First-principles data

| compound | space group | system | functional | remark | volume [Å³ per atom] | experimental value |
|---|---|---|---|---|---|---|
| LaNiO3 | R-3c | -1.5% biaxial strain in the (0001) plane | HSE06 hybrid DFT | - | 10.8 | unstrained LaNiO3 (R-3c): volume = 11.25 Å³/atom (diffraction) |
| Al2B4As3PSb2 | Cm | +1.5% uniaxial strain along [010] | HSE06 hybrid DFT | - | 17.9 | - |
| Mn3P | Cmcm | uniaxially strained by -2.4% along [010] | GGA-PBEsol | - | 11.0 | unstrained Mn3P (I-4): volume = 12.13 Å³/atom (diffraction) |
| ZnGa2GeO6 | R3 | - | GGA-PBEsol | - | 9.8 | - |
| Ni8AuInSn2 | P3m1 | - | HSE06 hybrid DFT | - | 13.4 | - |
| Ba4YSbO8 | Cmmm | - | MACE-MPA-0 (machine-learned potential) | - | 17.7 | - |
| AuAl | P2_1/m | - | HSE06 hybrid DFT | - | 17.1 | - |
| ordered In0.2Ga0.8N | Cm | - | r2SCAN meta-GGA | - | 12.2 | - |
| Cu2Ni3Sn2 | C2/m | +0.75% (001) biaxial strain | GGA-PBEsol | - | 15.5 | - |
| Ba2IrScO6 | Fm-3m | - | GGA-PBEsol | - | 13.3 | - |
| Au2CuSn4 | R-3m | - | r2SCAN meta-GGA | - | 22.7 | - |
| RuNi5 | Amm2 | +1.2% biaxial strain in the (010) plane | MACE-MPA-0 (machine-learned potential) | - | 11.6 | - |
| Sn3Pb3S2Te4 | Pm | uniaxially strained by +1% along [100] | HSE06 hybrid DFT | - | 31.3 | - |
| Cd5ZnSe5Te | Pmm2 | - | SevenNet-l3i5 (machine-learned potential) | - | 29.8 | - |
| C4H20Cl6Ir2O6 | P-1 | uniaxially strained by -3% along [100] | PET-OMat-S+D3(BJ) (machine-learned potential) | - | 10.8 | - |
| AlB2-type chromium diboride | - | - | DFT-LDA | - | 7.2 | volume = 7.82 Å³/atom (diffraction) |
| C10H10Cl2CdN6O2 | P-1 | - | r²SCAN+D3(BJ)-ATM | - | 10.7 | - |
| HfTaW2Si4C8 | Cm | - | GGA-PBEsol | - | 12.0 | - |
| Hf2Nb2WC5 | R3m | - | MACE-MPA-0 (machine-learned potential) | - | 11.6 | - |
| Mo3InO9 | P6mm | - | r2SCAN meta-GGA | - | 14.3 | - |
| Pu2InGe | P4/mmm | - | r2SCAN meta-GGA | not the ground state | 24.4 | - |
| Nb2GaC MAX phase | P63/mmc | -1% uniaxial strain along [0001] | BEEF-vdW | - | 14.6 | - |
| BaAg2SiSe2Te2 | Fmm2 | uniaxially strained by +2% along [001] | SOGGA | - | 27.6 | - |
| CuBSSe | Cc | +1.6% (100) biaxial strain | PET-OMAD-S (machine-learned potential) | - | 15.4 | - |
| CdSnAs2 (cadmium tin arsenide) | Amm2 | - | GGA-PBEsol | - | 28.3 | - |
| Gd2Pd6In | P-3m1 | uniaxially strained by -0.75% along [0001] | r2SCAN meta-GGA | - | 18.9 | - |
| Al3B4P5As2 | Imm2 | -0.75% (010) biaxial strain | r2SCAN meta-GGA | - | 15.6 | - |
| C8H18As2O4 | C2/m | at p = 2 GPa | PET-MAD-S 1.6+D3(BJ) (machine-learned potential) | - | 9.2 | - |
| Ti4RuCo4Ni | P4/mmm | - | PET-OMat-S (machine-learned potential) | - | 13.0 | - |
| Na2CuF4 | P2_1/c | +1.2% (010) biaxial strain | GGA-PBEsol | - | 12.4 | unstrained Na2CuF4 (P21/c): volume = 12.26 Å³/atom (diffraction) |
| Ge2Si5C | P3m1 | at p = 12 GPa | GFN1-xTB (tight binding) | - | 17.8 | - |
| In3PBi2 | P4/mmm | - | HSE06 hybrid DFT | - | 26.0 | - |